Ti2Nb2O9 [Cmcm]
functional: r2SCAN meta-GGA
crystal density: 4.22 g/cm3
atomisation energy per atom: 6.73 eV per atom

Heusler alloy Ru2TiGe
functional: r2SCAN meta-GGA
κ-weighted median phonon MFP (r2SCAN, BTE, 300 K): 29.3 nm
four-phonon contribution to the total scattering rate of heat-carrying phonons at room temperature (BTE, r2SCAN): 8.0 %

tiemannite (mercury selenide)
functional: r²SCAN+D4
formation energy: -0.25 eV per atom
lab value: formation enthalpy = -59 kJ/mol (cubic)

rutile germania, temperature: 300, grain: 20
functional: Boltzmann equation in r²SCAN
average lattice thermal conductivity at room temperature from the Boltzmann transport equation with r2SCAN: 46.75 W/(m·K)
300 K lattice thermal conductivity (LTC) in the lowest-κ direction from r2SCAN Boltzmann transport calculations: 39.02 W/(m·K)
ratio of maximum to minimum directional lattice thermal conductivity at room temperature from the Boltzmann transport equation with the r2SCAN functional: 1.59
average phonon linewidth-to-frequency ratio at room temperature from the Boltzmann transport equation with r2SCAN: 0.86 %
wave-like tunneling fraction of the lattice thermal conductivity at room temperature from the Boltzmann transport equation with r2SCAN: 0.57 %
average lattice thermal conductivity at room temperature for a grain size of 20 nm (r2SCAN): 14.4 W/(m·K)
lab value: GeO2 (P42/mnm): thermal conductivity = 52.9 W/(m K) (film, 1100 nm, along c, 300 K, time-domain thermoreflectance)

C2 Mg1 W1 [R-3m]
functional: r²SCAN, from the Fermi surface
average plasma frequency ω_p: 4.12 eV

ordered AgIn0.5Al0.5Te2 [I-4], (101) facet
functional: r2SCAN meta-GGA
surface energy σ: 0.30 J/m2

ordered CaLaAgSe1.5S1.5 [Pmn21], (011) facet
functional: r2SCAN meta-GGA
surface energy σ: 0.55 J/m2

Gd1 Ni2 Ru1 Sb3 Zr2 [P3m1]
functional: r2SCAN meta-GGA
magnetic moment: 0.00 μB per atom

CuCoO2 delafossite, temperature: 600, bands: hse06, doping: 21
functional: Boltzmann transport at a constant relaxation time (r²SCAN's bands fitted to HSE06's, with spin-orbit coupling)
n-type Seebeck coefficient S (CRTA, n = 10²¹ cm⁻³, T = 600 K): -140 μV/K
m*_cond (n-type, n = 10²¹ cm⁻³, T = 600 K): 0.87 m_0
complexity factor N_v*K* for n-type doping of 10²¹ carriers/cm³ at 600 K: 5.7
maximum n-type power factor at 600 K (τ = 10 fs): 63.6 μW/(cm K²)
peak thermoelectric power factor (PF) for electrons along the most favorable axis at 600 K with a constant relaxation time of 10 fs: 68.5 μW/(cm K²)
best-to-worst-axis S²σ ratio at 600 K, at the electron concentration that maximises the best-axis S²σ: 1.1

C3 Ca1 Ga1 [P63/mmc]
functional: r2SCAN meta-GGA
r2SCAN electron-phonon resistivity at room temperature in the lowest-resistivity direction, including any SOC correction: 8.28 μΩ·cm

Cr2 O16 Rb1 Tl1 V6 [P1]
functional: r²SCAN+U
calculated VBM–CBM gap: 0.79 eV

Ca1 Mg1 Mn1 O8 Ti3 [R3m]
functional: r2SCAN meta-GGA
bulk modulus: 152 GPa

copper(I) oxide [Pn-3m], (111) facet
functional: r²SCAN+rVV10
surface energy σ: 1.01 J/m2

ordered Hf0.5Ti0.5N [P4/mmm]
functional: r2SCAN meta-GGA
bulk modulus: 283 GPa

CaPd3Ti4O12 [I23]
functional: r2SCAN meta-GGA
magnetic moment: 0.00 μB per atom

Cs4FeWO8 [P21/m]
functional: r²SCAN+U
remark: the magnetic order is undecided
largest atom-resolved magnetic moment: 1.43 μ_B
saturation magnetisation μ_0M_s: 0.00 T
energetic preference for ferromagnetism over the lowest-lying alternative ordering: 0.0 meV per magnetic atom